Simulation summary

According to SCAN, graphite (C) in P6$_3$/mmc, #194 has a volume of 9.1 Å³/atom. Experiment gives C (P63/mmc) a volume of 8.82 Å³/atom (diffraction).

At the PBE+D3 level, tetragonal CsAuI$_3$ perovskite in I4/mmm, #139 shows a volume of 40.7 Å³/atom. In the lab, CsAuI3 (I4/mmm) shows a volume of 41.49 Å³/atom (297 K, diffraction).

At the vdW-DF-cx level, orthorhombic LuNi in Pnma, #62 shows a volume of 18.0 Å³/atom.

According to PET-OMATPES (a learned potential that was trained on r2SCAN), at its own relaxed structure and not DFT's, karrooite (MgTi$_2$O$_5$) in Cmcm, #63 has a volume of 11.4 Å³/atom. Measurements on it find a volume of 11.37 Å³/atom (diffraction).

According to PBEsol, B1 AgBr has a volume of 22.9 Å³/atom. When it is measured, the volume is 24.04 Å³/atom (diffraction).

At the PBE level, monoclinic KBaB$_5$O$_9$ in P2$_1$/c, #14 shows a volume of 13.0 Å³/atom. As measured, it has a volume of 12.29 Å³/atom (296 K, diffraction).

At the r2SCAN+D3 level, orthorhombic GeS$_2$ in Fdd2, #43 shows a volume of 25.4 Å³/atom. Measurements on it find a volume of 24.82 Å³/atom (diffraction).

According to PBE0, hexagonal Pr$_3$Ga$_3$Ge$_2$O$_{10}$S$_3$ in P$\bar{6}$2c, #190 has a volume of 15.6 Å³/atom.

According to vdW-DF3-opt2, cubic Bi$_{12}$SiO$_{20}$ in I23, #197 has a volume of 15.7 Å³/atom. As measured, Bi12SiO20 (I23) has a volume of 15.63 Å³/atom (diffraction).

At the HSE06 level, Y3Ga5O12 in Ia-3d shows a volume of 11.6 Å³/atom. When it is measured, the volume is 11.55 Å³/atom (diffraction).

At the RPBE level, cubic Na$_2$WO$_4$ shows a volume of 14.9 Å³/atom. In experiments on Na2WO4 (Fd-3m), the volume is 13.59 Å³/atom (298 K, diffraction).

At the PBEsol, at 300 K with vibrations, on the crystal relaxed again in that level, antifluorite Mg$_2$Pb shows a volume of 27.2 Å³/atom. Experimentally, it has a volume of 26.62 Å³/atom (diffraction).